Formula & Space group & Method & Volume [Å³ per atom] & lab value \\
\hline
tetragonal TiSrO$_3$ & I4/mcm & r²SCAN+rVV10 & 11.8 & volume 11.84 Å³/atom (diffraction) \\